HSE06 run on brown phase BaNd2CuO5 (remark: 4f moments left out) finished: spin moment of Cu = 0.69 μB
BEEF-vdW run on CuAs2O4 (space group P4_2/mbc) finished: spin moment of Cu = 0.61 μB
revPBE+D3 run on cesium copper chloride Cs2CuCl4 (space group Pnma) finished: spin moment of Cu = 0.51 μB
rVV10 run on CuHg(SeO3)2 (space group P21/c) finished: spin moment of Cu = 0.59 μB
HSE06+D3 run on BaDy2CuO5 (space group Pnma) (remark: 4f moments left out) finished: spin moment of Cu = 0.71 μB
r²SCAN run on rubidium copper chloride Rb2CuCl4 (space group Cmce) finished: spin moment of Cu = 0.58 μB
PBEsol run on CuCd(SeO3)2 (space group P2_1/c) finished: spin moment of Cu = 0.59 μB
HSEsol run on calcium copper oxide Ca2CuO3 (space group Immm) finished: spin moment of Cu = 0.63 μB; vs expt.: ordered moment 0.1 μB (for Cu, approximate value)
HSE06 run on perovskite KCuF3 (space group I4/mcm) finished: spin moment of Cu = 0.81 μB; vs expt.: ordered moment 0.49 μB (for Cu, neutron diffraction)
vdW-DF2 run on CuAl2O4 spinel finished: spin moment of Cu = 0.60 μB
r2SCANh run on CuSiO3·H2O (space group R-3) finished: spin moment of Cu = 0.76 μB
AM05 run on Tl-2212 (Tl2Ba2CaCu2O8) finished: spin moment of Cu = 0.00 μB
HSEsol run on YBCO-124 (Ba2YCu4O8) finished: spin moment of Cu = 0.67 μB
vdW-DF3-opt2 run on blue vitriol (CuSO4·5H2O) finished: spin moment of Cu = 0.69 μB
LDA run on Cu4O3 (space group I41/amd) finished: spin moment of Cu = 0.19 μB; vs expt.: ordered moment 0.46 μB (single crystal, for Cu, single-crystal neutron diffraction)
revTPSS run on spinel CuV2S4 finished: spin moment of Cu = 0.00 μB, spin moment of V = 1.22 μB